Calculations on InGaAs2O8 (P-1) (at the lattice parameters of InGaSb2O8) with MACE-MPA-0 (machine-learned potential) (remark: without LO-TO splitting) yield a top zone-centre optical mode of 620 cm-1.
With DFT-r2SCAN, we obtain for CaBeSe2 (Cm) (remark: without LO-TO splitting) a top zone-centre optical mode of 611 cm-1.
With vdW-DF2, we obtain for KBeP (P-6m2) (remark: without LO-TO splitting) a top zone-centre optical mode of 565 cm-1.
With DFT-r2SCAN, we obtain for TiIrCdAl (F-43m) (remark: without LO-TO splitting) a top zone-centre optical mode of 271 cm-1.
Calculations on Ge2SSe3 (Cm) (-3.6% biaxial strain in the (001) plane) with r²SCAN+D3(BJ) (remark: without LO-TO splitting) yield a top zone-centre optical mode of 422 cm-1.
With DFT-PBEsol, we obtain for L12 Pt3Sn (Pm-3m) (biaxial ε∥ = -0.5%, (111) plane) (remark: without LO-TO splitting) a top zone-centre optical mode of 179 cm-1.
Calculations on InGa5Se5S (Cm) (external pressure of 1 GPa) with r²SCAN+D3(BJ) (remark: without LO-TO splitting) yield a top zone-centre optical mode of 336 cm-1.
Experiment gives YAsO4 (I41/amd) a highest zone-centre phonon of 896 cm⁻¹ (Raman). Calculations on scheelite-type yttrium arsenate (I4_1/a) with MACE-MPA-0 (machine-learned potential) (remark: without LO-TO splitting) yield a top zone-centre optical mode of 773 cm-1.